DFT results

Si$_2$GeSn [P$\bar{6}$m2] by DFT (PBEsol) → cell parameter a 4.052 Å, c-axis length 13.45 Å, calculated density 4.299 g/cm^3, mean NN distance 2.452 Å
TiAgSc$_2$N$_4$ [P$\bar{6}$m2] by DFT (PBEsol) → cell parameter a 3.577 Å, c-axis length 9.189 Å, calculated density 4.919 g/cm^3, mean NN distance 2.044 Å, minimum first-shell distance around Ag 2.065 Å, largest Ag–ligand distance in the first coordination shell 2.065 Å
Cs$_3$BrI$_2$ [C2/m], +2% biaxial strain parallel to (010) by DFT (PBEsol) → cell parameter a 19.17 Å, unit-cell edge length b 6.171 Å, c-axis length 11.07 Å, calculated density 4.547 g/cm^3, mean NN distance 3.800 Å, minimum first-shell distance around Br 3.761 Å
Co$_2$Sc [Fd$\bar{3}$m] by DFT (PBE) → cell parameter a 6.890 Å, calculated density 6.612 g/cm^3, mean NN distance 2.576 Å; vs measured: a = 6.921 Å (C15 Cu2Mg type)
Co$_3$IrRu$_2$Ta$_2$ [C2/m], -1.5% biaxial strain parallel to (001) by DFT (PBEsol) → cell parameter a 8.960 Å, unit-cell edge length b 5.246 Å, c-axis length 5.305 Å, calculated density 15.02 g/cm^3, mean NN distance 2.596 Å, minimum first-shell distance around Ru 2.596 Å
HfTiO4 [C2], +2% biaxial strain in the (001) plane by DFT (PBEsol) → cell parameter a 5.597 Å, unit-cell edge length b 5.604 Å, c-axis length 5.590 Å, calculated density 6.295 g/cm^3, mean NN distance 1.924 Å, minimum first-shell distance around Ti 1.865 Å; vs measured: unstrained HfTiO4 (Pbcn): density = 7.21 g/cm³
copper(I) iodide (CuI) [P$\bar{3}$m1] by r²SCAN+D3(BJ) → cell parameter a 4.096 Å, c-axis length 7.193 Å, calculated density 6.051 g/cm^3, mean NN distance 2.576 Å, shortest Cu–X distance (X any atom) 2.576 Å; vs measured: CuI (P-3m1): a = 4.15 Å (nanostructure, high-resolution TEM and selected-area electron diffraction); CuI (marshite, F-43m): density = 5.63 g/cm³
LaLi$_2$ [Fd$\bar{3}$m] by DFT (PBEsol) → cell parameter a 8.466 Å, calculated density 3.345 g/cm^3, mean NN distance 3.165 Å
TiHfSi$_2$ [P2$_1$/m], -1.6% strain applied along the [100] axis by DFT (PBE) → cell parameter a 5.059 Å, unit-cell edge length b 3.725 Å, c-axis length 6.780 Å, calculated density 7.345 g/cm^3, mean NN distance 2.527 Å, minimum first-shell distance around Ti 2.603 Å
V2OF5 [P32] by PBE+U → cell parameter a 5.321 Å, c-axis length 13.49 Å
RuLaBa$_2$O$_6$ [P$\bar{1}$] by DFT (PBEsol) → cell parameter a 5.963 Å, unit-cell edge length b 5.968 Å, c-axis length 6.014 Å, calculated density 6.624 g/cm^3, mean NN distance 2.144 Å, minimum first-shell distance around Ru 1.954 Å
HfZr$_2$O$_6$ [I4/mmm] by DFT (r2SCAN) → cell parameter a 3.586 Å, c-axis length 15.22 Å, calculated density 7.752 g/cm^3, mean NN distance 2.193 Å, minimum first-shell distance around Zr 2.200 Å, largest Zr–ligand distance in the first coordination shell 2.202 Å
PdNi$_3$ [Cmmm] by DFT (PBE) → cell parameter a 2.657 Å, unit-cell edge length b 4.360 Å, c-axis length 8.529 Å, calculated density 9.496 g/cm^3, mean NN distance 2.448 Å, minimum first-shell distance around Ni 2.413 Å
3R-molybdenum disulfide, +0.75% biaxial strain parallel to (0001) by PBE+D3(BJ) → cell parameter a 3.176 Å, c-axis length 17.89 Å, calculated density 5.104 g/cm^3, mean NN distance 2.404 Å, minimum first-shell distance around Mo 2.404 Å, largest Mo–ligand distance in the first coordination shell 2.405 Å; vs measured: unstrained MoS2 (3R, R3m): density = 5.0098 g/cm³ (single crystal); unstrained MoS2 (α (rhombohedral, hR3), R3m): a = 3.163, c = 18.37 Å
Mo$_3$WS$_8$ [Pmm2] by PBE+D3(BJ) → cell parameter a 3.151 Å, unit-cell edge length b 12.10 Å, c-axis length 5.458 Å, calculated density 5.809 g/cm^3, mean NN distance 2.401 Å, minimum first-shell distance around W 2.399 Å
SnZrO$_4$ [P$\bar{4}$m2] by DFT (PBE) → cell parameter a 3.612 Å, c-axis length 5.437 Å, calculated density 6.412 g/cm^3, mean NN distance 2.058 Å
wurtzite GaN [P63mc] by DFT (PBE) → cell parameter a 3.218 Å, c-axis length 5.242 Å, calculated density 5.916 g/cm^3, mean NN distance 1.967 Å, shortest Ga–X distance (X any atom) 1.967 Å; vs measured: a = 3.189, c = 5.185 Å (wurtzite, 298 K), density = 6.1 g/cm³ (298 K)
InSc$_2$N$_3$ [Immm], -1.2% biaxial strain parallel to (001) by DFT (PBEsol) → cell parameter a 3.181 Å, unit-cell edge length b 4.485 Å, c-axis length 9.649 Å, calculated density 5.953 g/cm^3, mean NN distance 2.211 Å, minimum first-shell distance around N 2.196 Å
HfPtS2Se2 [C2/m] by PBE+D3(BJ) → cell parameter a 12.41 Å, unit-cell edge length b 3.659 Å, c-axis length 5.998 Å, calculated density 7.843 g/cm^3, mean NN distance 2.485 Å, lattice angle β of the conventional cell 112.1 deg
ZnHg$_2$CdTe$_4$ [Pmm2] by DFT (r2SCAN) → cell parameter a 4.558 Å, unit-cell edge length b 9.142 Å, c-axis length 6.446 Å, calculated density 6.734 g/cm^3, mean NN distance 2.746 Å, minimum first-shell distance around Hg 2.835 Å
Co$_2$RhRu [Cm], -1% biaxial strain parallel to (010) by DFT (PBE) → cell parameter a 9.381 Å, unit-cell edge length b 2.671 Å, c-axis length 4.438 Å, calculated density 10.88 g/cm^3, mean NN distance 2.528 Å, minimum first-shell distance around Co 2.503 Å
Ba2ZnS3 [Pnma] by DFT (PBE) → cell parameter a 12.17 Å, unit-cell edge length b 4.258 Å, c-axis length 12.74 Å, calculated density 4.389 g/cm^3, mean NN distance 2.649 Å, minimum first-shell distance around Zn 2.331 Å; vs measured: a = 12.05, b = 4.21, c = 12.65 Å (diffraction, on the paper's own axes), density = 4.52 g/cm³ (orthorhombic, calculated from lattice parameters)
Te$_{11}$Se [C2] by DFT (PBEsol) → cell parameter a 14.86 Å, unit-cell edge length b 8.596 Å, c-axis length 5.903 Å, calculated density 6.528 g/cm^3, mean NN distance 2.840 Å, lattice angle β of the conventional cell 90.14 deg
Eu$_5$Cl$_2$Br$_8$ [P4/n] by PBE+U → cell parameter a 11.54 Å, c-axis length 7.117 Å
AgCo [Cmmm] by DFT (PBE) → cell parameter a 2.814 Å, unit-cell edge length b 4.523 Å, c-axis length 4.636 Å, calculated density 9.389 g/cm^3, mean NN distance 2.663 Å, shortest Ag–X distance (X any atom) 2.663 Å
alpha-silicon nitride [P31c], -0.5% strain applied along the [0001] axis by DFT (PBEsol) → cell parameter a 7.783 Å, c-axis length 5.607 Å, calculated density 3.168 g/cm^3, mean NN distance 1.730 Å, minimum first-shell distance around Si 1.724 Å, largest Si–ligand distance in the first coordination shell 1.751 Å; vs measured: unstrained Si3N4 (hexagonal, P31c): a = 7.748, c = 5.618 Å (298 K, hexagonal form with the longer c axis); unstrained Si3N4 (α, P31c): density = 3.2 g/cm³ (300 K)
PbLa2TiO6 [R-3], at 4.5 GPa by DFT (PBE) → cell parameter a 6.064 Å, c-axis length 13.86 Å, calculated density 7.098 g/cm^3, mean NN distance 2.100 Å, minimum first-shell distance around La 2.346 Å, largest La–ligand distance in the first coordination shell 2.595 Å
Fe$_2$YSi$_2$ [I4/mmm] by DFT (PBEsol) → cell parameter a 3.919 Å, c-axis length 9.487 Å, calculated density 5.853 g/cm^3, mean NN distance 2.411 Å, minimum first-shell distance around Fe 2.253 Å, largest Fe–ligand distance in the first coordination shell 2.253 Å; vs measured: a = 3.923, c = 9.951 Å (powder X-ray diffraction)
Mn$_4$CdS$_5$ [R$\bar{3}$m], +1.5% biaxial strain parallel to (0001) by DFT (PBEsol) → cell parameter a 3.604 Å, c-axis length 43.70 Å, calculated density 4.991 g/cm^3, mean NN distance 2.518 Å, minimum first-shell distance around Mn 2.482 Å, largest Mn–ligand distance in the first coordination shell 2.515 Å
In$_3$PSb$_2$ [I4/mmm], -0.8% strain applied along the [001] axis by DFT (PBE) → cell parameter a 4.223 Å, c-axis length 17.82 Å, calculated density 6.465 g/cm^3, mean NN distance 2.845 Å, minimum first-shell distance around P 2.691 Å, largest P–ligand distance in the first coordination shell 2.986 Å
Mn$_2$Tl$_2$O$_3$ [P4$_3$2$_1$2] by PBE+U → cell parameter a 6.617 Å, c-axis length 11.18 Å
Ga$_3$Au$_3$Hf$_2$ [Amm2] by DFT (PBEsol) → cell parameter a 4.655 Å, unit-cell edge length b 5.964 Å, c-axis length 9.999 Å, calculated density 13.84 g/cm^3, mean NN distance 2.819 Å